Calculated properties

SCAN gives ordered PbSe0.25Te0.75 in P4/mmm a formation energy of -0.44 eV/atom. EAM (force field) gives the (010) face of CoNiCu in Imm2 (5.4 Å slab) a surface energy of 1.82 J/m2. Experimentally, BaFCl (P4/nmm) has a volume of 23.25 Å³/atom (diffraction). SevenNet-l3i5 (machine-learned potential) gives matlockite-type BaFCl in P4/nmm a volume of 24.3 Å³/atom. DFT-PBEsol gives the (110) face of zinc blende aluminium phosphide in F-43m (5.8 Å slab) an electron affinity of 5.26 eV. DFT-PBE gives the Al(Si) defect (site 3 of 3) in Sn2Si3CGe4 in Imm2 (site fraction 1/9) a density of states within about 0.4 eV of the Fermi level of 0.170 states/eV per atom. DFT-PBEsol gives the Sn(Lu) defect in LaY2LuO6 in P3m1 (site fraction 1/4) (remark: doubtful) a substitution energy of 6.04 eV. DFT (LDA) predicts that the S(N) defect in titanium mononitride (site fraction 1/16) has a density of states within about 0.4 eV of the Fermi level of 0.401 states/eV per atom. DFT-PBEsol predicts that the neutral V(In) defect (site 2 of 2) in In2GaAl3N6 in Cm (36-atom simulation cell, with respect to the elemental phases) has a formation energy of 6.02 eV. DFT-PBE gives Y4SeSTe4 in Imm2 a hole mass (harmonic mean over directions) of 0.232 m_e and an energy of mixing from Y2SeTe2 and Y2STe2 in the P-6m2 structure of -1.536 meV/atom. rev-vdW-DF2 gives a 2D sheet of monoclinic germanium arsenide in C2/m (thickness 1 layer) an ionization energy of 5.35 eV. DFT (r2SCAN) predicts that the (100) face of ordered CdSe0.5Te0.5 in Pmn2_1 (6.7 Å slab) has a mean distance to the nearest neighbour of 2.657 Å, a distance between the film's outermost nuclei of 5.016 Å and a shortest distance between two atoms of 2.580 Å. In experiments on Cu2S (P21/c), the electron affinity is 4.25 eV (p-type). DFT-PBEsol gives the (001) face of tetragonal chalcocite (cuprous sulfide) (13.0 Å slab) an electron affinity of 3.65 eV. As measured, RuO2 (P42/mnm) has a work function of 5.1 eV. DFT (r2SCAN) predicts that the (001) face of ruthenium(IV) oxide in P4_2/mnm (6.2 Å slab) has a work function of 4.51 eV. DFT-PBEsol predicts that Al3GaSb3Bi in Pmm2 has a mean electron effective mass of 0.11 m_e. DFT (LDA) gives ordered NiSb0.5As0.5 in P-6m2 a density of states within about 0.2 eV of the Fermi level of 0.513 states/eV per atom and a mean Fermi velocity of 5.944 10⁵ m/s. LDA (VWN) gives a 2D sheet of iron(II) chloride in R-3m (4 layers thick) a density of states within about 0.2 eV of the Fermi level of 0.829 states/eV per atom, a spin polarisation near the Fermi level of -100 % and a largest spin moment on one atom of 3.491 μB. DFT-PBEsol predicts that In2Ga3AsN4 in P1 has a mean distance from N to its 4 nearest neighbours of 2.069 Å. DFT-PBEsol predicts that the (010) surface of ScAlN2 in Pmmn (8.7 Å film) has a mean distance to the nearest neighbour of 2.079 Å, a distance between the film's outermost nuclei of 6.569 Å and a shortest distance between two atoms of 2.036 Å. DFT-PBEsol predicts that LiSb in P4/mmm (remark: doubtful) has a density of states within about 0.4 eV of the Fermi level of 0.340 states/eV per atom. DFT-PBE gives a (110) film of InBi (about 10 Å thick) a calculated band gap of 0.17 eV. DFT-PBE predicts that HfN in P63mc has a density of states within about 0.2 eV of the Fermi level of 0.669 states/eV per atom and a mean Fermi velocity of 4.272 10⁵ m/s. MACE-MPA-0 (machine-learned potential) gives Li4ZrPbO6 in C2 a bulk modulus of 86 GPa. DFT-PBEsol gives TiCoSi in P-62m a volume of 12.6 Å³/atom. RPBE gives the neutral In(i) defect in InAlO3 in R3m (35-atom simulation cell, with respect to the elemental phases) (remark: doubtful: it includes the strain energy of another functional's geometry) a formation energy of 6.29 eV.